Calculated properties

MACE-MPA-0 (machine-learned potential) gives TaMoCu3Ni3 (P-6m2) (1 + 1 superlattice) a volume of 13 Å³ per atom.

PBEsol predicts that HfTiFe8Zn2 (P-4m2) (superlattice with 1/1 periodicity) (remark: doubtful) has a volume of 12 Å³ per atom.

r2SCAN gives perovskite-type rubidium niobate (Amm2) a volume of 14 Å³ per atom. Experiment gives it a volume of 13.63 Å³/atom (300 K, diffraction).

r2SCAN predicts that CuF2 (P42/mnm) has a volume of 11 Å³ per atom. Experiment gives CuF2 (P21/c) a volume of 11.57 Å³/atom (diffraction).

PET-MAD-S 1.6 (machine-learned potential) predicts that BaSrS6 (Pc) (superlattice with 2/2 periodicity) has a volume of 27 Å³ per atom.

r2SCAN+D3(BJ) gives TiPt2S6 (R-3) a volume of 19 Å³ per atom.

PET-OMat-S (machine-learned potential) gives Pt6SnPb (R-3m) (superlattice with 2/2 periodicity) a volume of 17 Å³ per atom.

PET-MAD-S 1.6 (machine-learned potential) predicts that LaSc2Si (Cmcm) has a volume of 25 Å³ per atom.

MACE-MPA-0 (machine-learned potential) gives Ni3Li (Pm-3m) a volume of 11 Å³ per atom.

PBEsol gives TiAl2 (Cmmm) a volume of 16 Å³ per atom. In experiments on it, the volume is 16.09 Å³/atom (diffraction).

PBEsol gives BaSrCaMgCd2Sb2As2 (Cm) (superlattice with 2/2 periodicity) a volume of 28 Å³ per atom.

PBEsol gives CaMg2S3 (P-3m1) a volume of 19 Å³ per atom.